Simulation summary

Ga5P4Sb (space group Imm2)
functional: PBE
a: 3.990 Å
cell length b: 19.96 Å
cell length c: 5.631 Å
volumetric mass density: 4.400 g cm⁻³
mean NN distance: 2.409 Å
average distance d_avg from Ga to the 4 nearest atoms: 2.446 Å

PbSnSSe (space group Pmm2), Bi substituting for Se, 1 in 8
functional: PBE
a: 4.277 Å
cell length b: 6.005 Å
cell length c: 4.484 Å
mean dopant–neighbour distance over the 6 closest atoms: 3.146 Å
relative change in mean atomic volume: 1.882 %

magnesium cadmium oxide Mg2CdO3 (space group Immm), substitutional F on the O site (site 1 of 2), 6.67% F
functional: PBE
a: 3.124 Å
cell length b: 4.543 Å
cell length c: 9.585 Å
mean dopant–neighbour distance over the 6 closest atoms: 2.369 Å
relative change in mean atomic volume: 2.166 %

indium gallium zinc oxide InGaZnO4 (space group R3m)
functional: PBE
a: 3.361 Å
cell length c: 26.15 Å
volumetric mass density: 6.114 g cm⁻³
mean NN distance: 2.012 Å
smallest interatomic separation: 1.940 Å
experimental value: InGaZnO4 (R-3m): density = 6.1 g/cm³ (single crystal, epitaxial film, X-ray reflectivity)

MoSTe3W (space group P3m1), substitutional Nb on the Mo site, 1 in 4
functional: rev-vdW-DF2
a: 3.465 Å
cell length c: 13.54 Å
mean dopant–neighbour distance over the 6 closest atoms: 2.633 Å
relative change in mean atomic volume: 0.855 %

2H-MoSe2, substitutional Sb on the Mo site, 1 in 8
functional: rev-vdW-DF2
a: 3.394 Å
cell length c: 12.83 Å
mean dopant–neighbour distance over the 6 closest atoms: 2.693 Å
relative change in mean atomic volume: 3.898 %

baddeleyite-type TiO2 (space group P21/c)
functional: r²SCAN
a: 4.810 Å
cell length b: 4.876 Å
cell length c: 5.038 Å
volumetric mass density: 4.557 g cm⁻³
mean NN distance: 1.919 Å
conventional unit-cell parameter β: 99.84 deg
experimental value: density = 4.72 g/cm³ (akaogiite)

Cl3GeRb (space group P21/m)
functional: PBEsol
a: 5.691 Å
cell length b: 6.946 Å
volumetric mass density: 2.952 g cm⁻³
mean NN distance: 2.529 Å
conventional unit-cell parameter β: 106.2 deg
average distance d_avg from Rb to the 10 nearest atoms: 3.476 Å
experimental value: a = 7.988, b = 6.941, c = 5.8 Å (diffraction, on the paper's own axes)

Ga5As3Sb2 (space group Cm)
functional: r²SCAN
a: 7.183 Å
cell length b: 4.147 Å
cell length c: 17.07 Å

Mg-Ag compound MgAg2 (space group Cmcm)
functional: PBEsol
a: 8.804 Å
cell length b: 4.926 Å
cell length c: 4.766 Å

potassium sodium chloride K2NaCl3 (space group I4/mmm)
functional: PBE
a: 4.397 Å
cell length c: 18.38 Å
volumetric mass density: 1.940 g cm⁻³
mean NN distance: 2.976 Å
average distance d_avg from Na to the 6 nearest atoms: 3.042 Å

CdSe3TeZn3 (space group Cm), substitutional Sb on the Zn site (site 1 of 3), 16.7% Sb
functional: PBEsol
a: 15.94 Å
cell length b: 4.147 Å
cell length c: 7.247 Å
mean dopant–neighbour distance over the 4 closest atoms: 2.862 Å
relative change in mean atomic volume: 3.844 %

3R-MoTe2, substitutional Fe on the Mo site, 14.3% Fe
functional: rev-vdW-DF2
a: 3.542 Å
cell length c: 21.03 Å
mean dopant–neighbour distance over the 6 closest atoms: 2.613 Å
relative change in mean atomic volume: -0.370 %

AsGa3Sb2 (space group Cm)
functional: r²SCAN
a: 7.319 Å
cell length b: 12.68 Å
cell length c: 4.229 Å
volumetric mass density: 5.470 g cm⁻³
mean NN distance: 2.527 Å
average distance d_avg from As to the 4 nearest atoms: 2.487 Å

AsAuCu2S4 (space group P-42m)
functional: PBEsol
a: 5.396 Å
cell length c: 5.262 Å

Zr-Os compound ZrOs2 (space group P63/mmc)
functional: r²SCAN
a: 5.199 Å
cell length c: 8.583 Å
volumetric mass density: 15.59 g cm⁻³
mean NN distance: 2.708 Å
smallest interatomic separation: 2.508 Å
experimental value: a = 5.189, c = 8.526 Å (MgZn2 type (C14))

In2SeTe (space group Cm)
functional: r²SCAN+D3(BJ)
a: 21.40 Å
cell length b: 4.181 Å
cell length c: 9.856 Å
volumetric mass density: 5.519 g cm⁻³
mean NN distance: 2.712 Å
conventional unit-cell parameter β: 116.8 deg

GeO8TiZr2 (space group Pmmm), substitutional F on the O site (next to 2 Ge and 1 Zr), 1 in 24
functional: PBE
a: 3.152 Å
cell length b: 6.612 Å
cell length c: 6.820 Å
mean dopant–neighbour distance over the 3 closest atoms: 2.282 Å
relative change in mean atomic volume: 1.407 %

CdZnTe2 (space group R3m)
functional: PBEsol
a: 4.438 Å
cell length c: 21.84 Å
volumetric mass density: 5.791 g cm⁻³
mean NN distance: 2.677 Å
average distance d_avg from Te to the 4 nearest atoms: 2.724 Å

Mn2Co4TlGa (space group R-3m), Li substituting for Mn, 1 in 8
functional: PBE
a: 4.144 Å
cell length c: 20.65 Å
mean dopant–neighbour distance over the 14 closest atoms: 2.734 Å
relative change in mean atomic volume: 0.014 %

AgAlO12Sb4 (space group P2/m)
functional: PBEsol
a: 4.494 Å
cell length b: 9.121 Å
cell length c: 5.219 Å
conventional unit-cell parameter β: 91.04 deg

GaRbSeTe (space group Fmmm)
functional: PBEsol
a: 6.795 Å
cell length b: 11.63 Å
cell length c: 12.32 Å
volumetric mass density: 4.937 g cm⁻³
mean NN distance: 2.737 Å
average distance d_avg from Rb to the 10 nearest atoms: 3.571 Å

Cd5S4Te (space group R3m)
functional: PBEsol
a: 4.210 Å
cell length c: 51.80 Å
volumetric mass density: 5.123 g cm⁻³
mean NN distance: 2.549 Å
smallest interatomic separation: 2.504 Å

AsGa4P3 (space group Amm2)
functional: PBEsol
a: 3.883 Å
cell length b: 7.768 Å
cell length c: 10.99 Å
volumetric mass density: 4.476 g cm⁻³
mean NN distance: 2.365 Å
average distance d_avg from P to the 4 nearest atoms: 2.366 Å

NbSSe (space group Pm), substitutional Bi on the Nb site (next to 2 S and 4 Se), 12.5% Bi
functional: r²SCAN+D3(BJ)
a: 6.013 Å
cell length b: 3.460 Å
cell length c: 6.611 Å
mean dopant–neighbour distance over the 6 closest atoms: 2.811 Å
relative change in mean atomic volume: 4.363 %

Mg5Al3 (space group Amm2)
functional: PBE
a: 5.019 Å
cell length b: 6.100 Å
cell length c: 10.53 Å

Au-Cu-In compound AuCuIn4 (space group I422)
functional: r²SCAN
a: 6.782 Å
cell length c: 5.465 Å
volumetric mass density: 9.511 g cm⁻³
mean NN distance: 2.844 Å
average distance d_avg from Au to the 10 nearest atoms: 2.867 Å

K4AgAuBi2 (space group C2/m)
functional: PBE
a: 8.257 Å
cell length b: 10.81 Å
cell length c: 6.586 Å
volumetric mass density: 4.966 g cm⁻³
mean NN distance: 3.222 Å
average distance d_avg from Bi to the 2 nearest atoms: 2.797 Å

SeTe7W4 (space group P3m1), substitutional Sb on the W site (site 2 of 4), 1 in 12
functional: rev-vdW-DF2
a: 3.572 Å
cell length c: 27.71 Å
mean dopant–neighbour distance over the 6 closest atoms: 2.889 Å
relative change in mean atomic volume: 2.802 %

indium phosphide InP, (110)-cut slab, about 13 Å thick
functional: PBE
a: 4.205 Å
cell length b: 5.947 Å
mean NN distance: 2.556 Å
geometric thickness (center to center of the outermost atoms): 11.02 Å

Ba2HfZrO6 (space group P4/mmm), Na substituting for Ba, 1 in 6
functional: r²SCAN
a: 4.174 Å
cell length c: 8.362 Å
mean dopant–neighbour distance over the 12 closest atoms: 2.996 Å
relative change in mean atomic volume: -0.627 %

MoSSeTe2W (space group P3m1), substitutional As on the Se site, 1 in 4
functional: rev-vdW-DF2
a: 3.399 Å
cell length c: 13.04 Å
mean dopant–neighbour distance over the 3 closest atoms: 2.533 Å
relative change in mean atomic volume: -1.131 %